First-principles data

Crystal  Space group  Theory  Remark  Result  expt.
In2Na2GeS6  Cc  DFT (PBEsol)  -  lattice parameter a 12.059 Å; b lattice parameter 7.917 Å; cell length c 12.300 Å; lattice angle β 108.75 deg  a = 12.165, b = 7.821, c = 12.236 Å (single crystal, 293 K, single-crystal X-ray diffraction, on the paper's own axes)
K2O2  Cmce  DFT (LDA)  -  lattice parameter a 6.501 Å; b lattice parameter 6.747 Å; cell length c 6.295 Å  a = 6.736, b = 7.001, c = 6.479 Å (diffraction, on the paper's own axes)
InYBa2Se5  Cmc2_1  DFT (PBE)  -  lattice parameter a 4.301 Å; b lattice parameter 19.141 Å; cell length c 13.449 Å  a = 4.252, b = 18.74, c = 13.271 Å (153 K, diffraction, on the paper's own axes)
cerium sesquioxide  P-3m1  B3LYP  -  lattice parameter a 3.895 Å; cell length c 6.222 Å  a = 3.88, c = 6.06 Å (D5_2 type, trigonal)
Sc5Si3  P63/mcm  DFT (r2SCAN)  -  lattice parameter a 7.886 Å; cell length c 5.835 Å  a = 7.861, c = 5.812 Å (cell quoted from ICSD entry 23932)
MnP-type NiSi  Pnma  HSE06+D3  -  lattice parameter a 5.015 Å; b lattice parameter 3.344 Å; cell length c 5.388 Å  a = 5.15, b = 3.35, c = 5.6 Å (powder, X-ray diffraction, on the paper's own axes)
Cs2CO3  P21/c  DFT (PBE)  -  lattice parameter a 6.257 Å; b lattice parameter 10.579 Å; cell length c 8.254 Å; lattice angle β 94.01 deg  -
gold monoiodide  P4_2/ncm  vdW-DF2  it relaxed far from the starting structure  lattice parameter a 5.088 Å; cell length c 12.412 Å  a = 4.35 Å (AuI type, tetragonal)
monoclinic tungsten dioxide  -  PBE+D3  -  lattice parameter a 5.587 Å; b lattice parameter 4.920 Å; cell length c 5.683 Å; lattice angle β 120.76 deg  a = 4.86, c = 2.77 Å (distorted rutile, rutile-type tetragonal cell of distorted structure, on the paper's own axes)
hexagonal terbium indate  P6_3cm  r2SCANh  -  lattice parameter a 6.296 Å; cell length c 12.253 Å  a = 6.309, c = 12.307 Å (273 K, diffraction)
HoVO4  I41/amd  LAK  -  lattice parameter a 7.125 Å; cell length c 6.319 Å  a = 7.06, c = 6.25 Å (diffraction)
nickel thiophosphate  C2/m  RPBE  it relaxed far from the starting structure  lattice parameter a 5.906 Å; b lattice parameter 10.224 Å; cell length c 8.639 Å; lattice angle β 108.05 deg  a = 5.816, b = 10.074, c = 6.621 Å (monoclinic layered, single crystal, 293 K, single-crystal XRD, on the paper's own axes)
B2 RhGd  -  B3LYP  -  lattice parameter a 3.501 Å  a = 3.442 Å (CsCl type)
BaKB5O9  P2_1/c  DFT (PBE)  -  lattice parameter a 6.746 Å; b lattice parameter 14.705 Å; cell length c 8.652 Å; lattice angle β 104.51 deg  -
tetragonal Fe2B  I4/mcm  BEEF-vdW  -  lattice parameter a 5.082 Å; cell length c 4.258 Å  a = 5.11, c = 4.249 Å (CuAl2 type)
CoFe2O4  Imma  r2SCAN+U  -  lattice parameter a 5.953 Å; b lattice parameter 5.903 Å; cell length c 8.431 Å  -